Computed values

Calculations on an antimony-on-hafnium substitution (Sb<sub>Hf</sub>) in cubic Hf<sub>3</sub>N<sub>4</sub> (I-43d, No. 220) (1 of 12 replaced) with hybrid DFT (HSE06) yield a theoretical largest gap near E<sub>F</sub> of 0.685 eV and a theoretical electronic gap between occupied and empty levels of 0.000 eV. Experiment gives undoped Hf3N4 (cubic Th3P4 type, I-43d) a band gap of 1.8 eV (nearly direct; spectroscopy combined with theory, soft X-ray spectroscopy). Calculations on W<sub>3</sub>SeS (Cmcm, No. 63) with r²SCAN+rVV10 yield a heat of formation of 0.04 eV per atom. With hybrid DFT (HSE06), we obtain for Y<sub>2</sub>Sc<sub>3</sub>(110) (I4/mmm, No. 139) (film thickness 7.1 Å) a D(E) averaged from about 0.2 eV below to about 0.2 eV above E<sub>F</sub> of 1.546 states/eV per atom. Calculations on Ca<sub>2</sub>Pt<sub>2</sub>SiGe<sub>5</sub> (Amm2, No. 38) with r²SCAN-L (remark: doubtful: it includes the strain energy of another functional's geometry) yield a heat of formation of -0.52 eV per atom. Calculations on a bismuth-on-selenium substitution (Bi<sub>Se</sub>) in 2H-NbSe<sub>2</sub> (1 of 36 replaced) with r²SCAN+D3(BJ) yield a cell parameter a of 3.448 Å, a unit cell dimension c of 13.03 Å, an average nearest-neighbor distance at the 3-coordinate dopant site of 3.094 Å and an atomic volume change ΔΩ/Ω<sub>0</sub> of 0.044 %. With PET-MAD-S 1.6 (machine-learned potential), we obtain for a neutral Te vacancy (site 1 of 4) in Cd5Zn2Se3Te4 (P1) (28-atom cell, from the pure elements) an E<sub>f</sub> of 2.88 eV. Calculations on Ti2Rh3Cu (P-3m1) with DFT (r2SCAN) yield a heat of formation of -0.73 eV per atom. Calculations on a 2D form of CoCl<sub>3</sub> (C2/m, No. 12) (1-layer) with r²SCAN+rVV10 yield a reciprocal of the direction-averaged inverse hole effective mass of 4.004 m₀. Calculations on LiUN<sub>2</sub> (I4<sub>1</sub>/amd, No. 141) with SevenNet-l3i5 (machine-learned potential) yield a volume of 13.2 Å^3/atom. As measured, it has a volume of 13.31 Å³/atom (diffraction). With PET-MAD-S 1.6 (machine-learned potential), we obtain for Zn substituting for Au in AuCu4Sn3 (Pmm2) (1 in 4) a substitution energy E<sub>sub</sub> of -0.03 eV. With DFT (PBEsol), we obtain for the Ti_Hf (q = 0) defect in a sheet of HfTiSnS₆ (cell size N_atoms = 36) a thickness d from the bottommost to the topmost atom of 2.905 Å, an average outward breathing displacement of the defect's nearest neighbours of -0.095 Å and a max. displacement of host atoms of 0.114 Å. Calculations on neutral boron in an interstitial position (B<sub>i</sub>) in Hf<sub>5</sub>Ta<sub>2</sub>C<sub>7</sub> (P-1, No. 2) (28-atom host supercell, chemical potentials taken from the elemental phases) with rev-vdW-DF2 (remark: doubtful: it includes the strain energy of another functional's geometry) yield an E<sub>f</sub> of 3.62 eV. Calculations on a barium-on-potassium substitution (Ba<sub>K</sub>) in ordered Cs<sub>0.5</sub>K<sub>0.5</sub>O (C2/c, No. 15) (1 of 8 replaced) with DFT (LDA) (remark: doubtful: it includes the strain energy of another functional's geometry) yield a substitution energy E<sub>sub</sub> of -0.08 eV. Calculations on Be2FeRuSi2 (Amm2) with DFT (PBEsol) (remark: doubtful: it relaxed to a cell whose proportions differ from the given one's by over 8%) yield a volume of 10.4 Å^3/atom. Calculations on fcc RuH(110) (film thickness 9.8 Å) with r²SCAN+SOC yield an electron work function of 4.41 eV. With DFT (r2SCAN), we obtain for In substituting for Zn (next to 12 Zn) in PdZn7 (Fm-3m) (1 in 28) a D(E) averaged from about 0.4 eV below to about 0.4 eV above E<sub>F</sub> of 0.268 states/eV per atom. Calculations on Sr4Hf2Ti2O11 (Pm) with r²SCAN+D3(BJ)-ATM (remark: doubtful: it includes the strain energy of another functional's geometry) yield an enthalpy of mixing ΔH<sub>mix</sub> from the Pmm2 end members Sr<sub>4</sub>Ti<sub>4</sub>O<sub>11</sub> and Sr<sub>4</sub>Hf<sub>4</sub>O<sub>11</sub> of 18.01 meV per atom. Calculations on CoPt<sub>2</sub>Ni<sub>2</sub>Si<sub>4</sub> (P3m1, No. 156) with DFT (r2SCAN) yield a volume of 13.8 Å^3/atom. With r²SCAN+D3(BJ), we obtain for neutral hydrogen in an interstitial position (H<sub>i</sub>) in AuSb<sub>2</sub>F<sub>12</sub> (P-1, No. 2) (30-atom host supercell, chemical potentials taken from the elemental phases) (remark: doubtful: it includes the strain energy of another functional's geometry) an E<sub>f</sub> of -1.54 eV. With hybrid DFT (HSE06), we obtain for LuScO<sub>2</sub>(11-20) (R-3m, No. 166) (film thickness 5.2 Å) (remark: doubtful) an electron work function of 2.75 eV. With vdW-DF-cx, we obtain for MnP-type VS(110) (film thickness 8.3 Å) a D(E) averaged from about 0.2 eV below to about 0.2 eV above E<sub>F</sub> of 0.797 states/eV per atom. With hybrid DFT (HSE06), we obtain for Mg<sub>4</sub>Hg<sub>6</sub>Te<sub>5</sub>S<sub>3</sub>Se<sub>2</sub> (C2, No. 5) an enthalpy of mixing ΔH<sub>mix</sub> from the I-4m2 end members Mg<sub>2</sub>Hg<sub>3</sub>S<sub>4</sub>Se and Mg<sub>2</sub>Hg<sub>3</sub>Te<sub>4</sub>Se of 34.84 meV per atom. With hybrid DFT (HSE06), we obtain for a neutral missing tungsten atom (v<sub>W</sub>) (next to 4 Ta and 4 W) in Ta<sub>4</sub>W<sub>3</sub> (I4/mmm, No. 139) (35 atoms per supercell) a D(E) averaged from about 0.4 eV below to about 0.4 eV above E<sub>F</sub> of 0.749 states/eV per atom. With r²SCAN+rVV10, we obtain for a neutral missing zinc atom (v<sub>Zn</sub>) (site 8 of 8) in ordered ZnS<sub>0.125</sub>Se<sub>0.875</sub> (R3m, No. 160) (48-atom host supercell, chemical potentials taken from the elemental phases) (remark: doubtful: it includes the strain energy of another functional's geometry) an E<sub>f</sub> of 3.89 eV.